DFT results

## HfSnS4 (P21), Sb substituting for S (site 4 of 4), 1 in 16
DFT-r2SCAN results
remark: doubtful
calculated max. energy gap near E$_F$: 0.353 eV

## Hg3S2Se (Cm), (010) surface, 6.3 Å film
DFT-HSE06 results
calculated direct band gap: 1.634 eV

## Li2TaNbO6 (Amm2)
MACE-MPA-0 (machine-learned potential) results
polycrystalline shear modulus in the Voigt-Reuss-Hill approximation: 16.62 GPa
aggregate Young's modulus Y (VRH): 45.86 GPa
polycrystalline Poisson's ratio ν (Hill average): 0.380
polycrystalline longitudinal elastic wave velocity v$_l$: 4.445 km s⁻¹
isotropic aggregate V$_S$: 1.957 km s⁻¹
θ$_D$ from the mean sound velocity: 268.6 K

## NbW2S4Se2 (Cm), I substituting for S (site 3 of 4), 1 in 12
r²SCAN+D3(BJ) results
ΔE$_{sub}$: 1.2 eV

## B2 cobalt monoaluminide (Pm-3m)
DFT-PBEsol results
mean density of states in a window of roughly ±0.4 eV centred on E$_F$: 0.498 states/eV per atom

## tetragonal SnSi$_4$C$_5$ (I-4), neutral Si monovacancy (VSi), supercell size: 30 atoms
DFT (LDA) results
calculated max. energy gap near E$_F$: 0.730 eV
calculated E$_{LUMO}$ − E$_{HOMO}$: 0.000 eV

## trigonal cobalt diiodide (P-3m1), 2D form, 2 monolayers
rev-vdW-DF2 results
mean nearest-neighbor separation: 2.649 angstrom
z$_{max}$ − z$_{min}$ of the atomic positions: 9.197 angstrom
mean spacing of neighbouring layers: 6.288 angstrom

## L12 La$_3$In (Pm-3m)
DFT-r2SCAN results
mean density of states in a window of roughly ±0.4 eV centred on E$_F$: 1.192 states/eV per atom

## trigonal Ga$_2$AlAs$_2$Sb (P3m1), neutral antisite Al on the As sublattice (AlAs) (next to 4 Ga), supercell size: 24 atoms, reference: pure elements
rSCAN results
remark: doubtful: it includes the strain energy of another functional's geometry
formation energy E$_f$: 2.2 eV

## HfZr2S6 (P-3m1), (11-20) surface, 7.0 Å film
DFT-PBE results
EA: 4.6 eV

## InGaAl2N4 (Cm, monoclinic)
DFT-PBE results
calculated band gap: 1.8 eV

## GeSi2N4 (Pm), neutral N vacancy (site 8 of 8), 28-atom cell
DFT-PBEsol results
remark: doubtful
cell spin magnetic moment: 0.372 μB
maximum site-projected spin moment: 0.049 μB

## monoclinic MgZn$_2$O$_3$ (C2/m), neutral Zn monovacancy (VZn) (site 2 of 2), supercell size: 24 atoms
DFT (LDA) results
remark: doubtful: the moment doesn't fit the electron count, so bands are partly filled on this k-mesh
calculated max. energy gap near E$_F$: 2.039 eV
calculated E$_{LUMO}$ − E$_{HOMO}$: 0.000 eV
observed: MgZn2O3 (alloy, P63mc): band gap = 3.99 eV (film, optical transmission)

## LiMg4B3N6 (Im-3m)
DFT-PBEsol results
n$_e$ − n$_o$: 0.000

## zinc telluride
DFT-PBE results
ΔH$_f$: -0.5 eV atom⁻¹
observed: formation enthalpy = -119.2 kJ/mol (experimental value from handbooks)

## Ba2ZrTiO6 (P4mm), F substituting for O (next to 2 Zr), 1 in 24
DFT-PBE results
remark: doubtful
cell spin magnetic moment: 0.259 μB
maximum site-projected spin moment: 0.033 μB

## tetragonal lead monoxide (P4/nmm)
DFT-HSE06 results
calculated direct band gap: 3.109 eV
observed: smallest direct gap = 2.84 eV (300 K, optical absorption)

## triclinic Y$_2$Sc$_2$Si$_2$O$_9$F (P1), intermediate defect pair
PW91 results
remark: doubtful: it includes the strain energy of another functional's geometry
pair binding energy (negative = bound): 0.469 eV

## WMoO4 (P-6m2), Nb substituting for W, 1 in 4
PBE+D3(BJ) results
lattice parameter along the a axis: 2.843 angstrom
unit cell dimension c: 9.910 angstrom
average nearest-neighbor distance at the 6-coordinate dopant site: 2.073 angstrom
ΔV$_{atom}$/V$_{atom}$: 0.537 %

## Mo3Al2C (P4132), neutral Al vacancy, 24-atom cell
DFT (LDA) results
mean density of states in a window of roughly ±0.4 eV centred on E$_F$: 0.571 states/eV per atom

## BiSb3Te6 (Pm), sheet, 1 layer
PBE+D3(BJ) results
ΔH$_f$: -0.1 eV atom⁻¹

## table salt(110) surface, film 6.0 angstroms in thickness
PBE+D3 results
EA: 2.1 eV
observed: NaCl (Fm-3m): electron affinity = 0.5 eV

## trigonal ferric iodide (P-31m)
rev-vdW-DF2 results
lattice parameter along the a axis: 6.810 angstrom
unit cell dimension c: 6.233 angstrom

## monoclinic YScTa$_2$O$_8$ (P2), neutral Ta monovacancy (VTa) (site 1 of 2), supercell size: 24 atoms, reference: pure elements
DFT-r2SCAN results
formation energy E$_f$: 18.4 eV